Ba2Cd2Sb3 (C2/m): calculated and measured properties

Volume
- measured: 33.44 Å³/atom (170 K, diffraction)
- calculated, r²SCAN+rVV10: 33.78 Å³/atom
- calculated, HSEsol: 32.99 Å³/atom